{"formula": "ordered Si0.5Ge2.5N4", "sg": "Pm", "case": "+1% biaxial strain in the (001) plane", "xc": "DFT-LDA", "longest distance from N to its first shell of neighbours [Å]": 1.873, "strain normal to the (001) plane [%]": -0.859}
{"formula": "ordered In0.5Ga0.5P", "sg": "Pmmn", "xc": "PET-OMat-S (machine-learned potential)", "volume [Å³ per atom]": 19.2}
{"formula": "rock salt rubidium fluoride", "observed": "band gap = 10.3 eV (rock salt, mostly low-temperature values)", "xc": "HSE06@PBE", "computed smallest direct gap [eV]": 7.611}
{"formula": "Fe2Ga3Pr5", "sg": "Cmcm", "xc": "DFT (PBE)", "lattice constant a [Å]": 14.16, "lattice constant b [Å]": 6.745, "lattice constant c [Å]": 10.39}
{"formula": "InAlS3", "sg": "R-3c", "xc": "PBE+D3(BJ)", "remark": "doubtful: it includes the strain energy of another functional's geometry", "formation energy [eV per atom]": -0.85}
{"formula": "N2TaW", "sg": "Cm", "xc": "DFT (PBEsol)", "density of states within about 0.2 eV of the Fermi level [states/eV per atom]": 0.536}
{"formula": "Ni2In3", "sg": "P-3m1", "case": "+2% biaxial strain in the (0001) plane", "observed": "unstrained Ni2In3 (P-3m1): volume = 17.65 Å³/atom (diffraction)", "xc": "DFT-LDA", "volume [Å³ per atom]": 17.3}
{"formula": "molybdenum(IV) telluride (MoTe2)", "case": "sheet, +1% biaxial strain in its plane", "xc": "hybrid DFT (HSE06)", "electron affinity [eV]": 3.62}
{"formula": "germanium(II) selenide (GeSe)", "sg": "P63mc", "case": "at 2 GPa", "observed": "GeSe (Pnma) at ambient pressure: volume = 22.91 Å³/atom (diffraction)", "xc": "PET-OMAD-S (machine-learned potential)", "volume [Å³ per atom]": 25.5}
{"formula": "BePS4Y3", "sg": "P-43m", "xc": "PET-OMat-S (machine-learned potential)", "formation energy [eV per atom]": -1.56}
{"formula": "ordered Hf0.25Ti0.75O2", "sg": "C222", "case": "at 12 GPa", "xc": "DFT (PBEsol)", "electron effective mass [electron masses]": 0.57}
{"formula": "FeTe2Zr6", "sg": "P-62m", "case": "-3% uniaxial strain along [1-100]", "xc": "PET-OMat-S (machine-learned potential)", "energy relative to the unstrained cell [meV/atom]": 5.996, "uniaxial stress, positive in tension [GPa]": -3.115}
{"formula": "Co3NiSi4", "sg": "R3", "case": "at 3 GPa", "xc": "DFT (PBEsol)", "lattice constant a [Å]": 6.190, "lattice constant c [Å]": 7.617, "density [g/cm³]": 6.856, "mean distance to the nearest neighbour [Å]": 2.298, "shortest distance from Ni to its first shell of neighbours [Å]": 2.320, "longest distance from Ni to its first shell of neighbours [Å]": 2.698}
{"formula": "WO3", "sg": "Pm-3m", "case": "-1% biaxial strain in the (001) plane", "xc": "DFT (PBE)", "lowest optical phonon at the zone centre (negative if imaginary) [cm⁻¹]": -301.3}
{"formula": "Fe4Ge5Ni2", "sg": "C2/m", "xc": "DFT (PBE)", "lattice constant a [Å]": 9.943, "lattice constant b [Å]": 7.794, "lattice constant c [Å]": 7.761, "β of the conventional cell [°]": 109.6}
{"formula": "CrRe2", "sg": "P-3m1", "case": "-2.4% biaxial strain in the (10-10) plane", "xc": "DFT (PBE)", "density of states within about 0.2 eV of the Fermi level [states/eV per atom]": 1.148, "energy relative to the unstrained cell [meV/atom]": 28.53, "mean in-plane stress, positive in tension [GPa]": -13.65}
{"formula": "Au3Ag2Cu2Sn2", "sg": "P3m1", "xc": "DFT (PBEsol)", "density of states within about 0.2 eV of the Fermi level [states/eV per atom]": 0.264}
{"formula": "Mg3Sb2", "sg": "P-3m1", "observed": "volume = 26.18 Å³/atom (diffraction)", "xc": "WC", "volume [Å³ per atom]": 25.7}
{"formula": "NTiW", "sg": "P3m1", "xc": "DFT (PBE)", "density of states within about 0.2 eV of the Fermi level [states/eV per atom]": 0.428, "mean Fermi velocity [10⁵ m/s]": 5.204}
{"formula": "CGe2OS", "sg": "Cc", "case": "-0.75% biaxial strain in the (001) plane", "xc": "DFT (PBEsol)", "hole mass (harmonic mean over directions) [m_e]": 1.602}
{"formula": "AlCuTi2", "sg": "Pmmm", "xc": "EAM (force field)", "remark": "doubtful: it relaxed to a cell whose proportions differ from the given one's by over 8%", "shear modulus (Hill average) [GPa]": 33.41, "Young's modulus (Hill average) [GPa]": 90.35, "Poisson's ratio (Hill average)": 0.352, "longitudinal speed of sound in a polycrystal [km/s]": 5.510, "transverse speed of sound in a polycrystal [km/s]": 2.634, "elastic Debye temperature [K]": 349.6}
{"formula": "Co2FeMn", "sg": "P4/mmm", "xc": "MACE-MPA-0 (machine-learned potential)", "volume [Å³ per atom]": 11.7}
{"formula": "Lu4Co7Ni3Ga4", "sg": "R-3m", "xc": "DFT (PBE)", "largest spin moment on one atom [μB]": 1.360}
{"formula": "CSiTi2", "sg": "P-6m2", "xc": "DFT-LDA", "volume [Å³ per atom]": 12.6}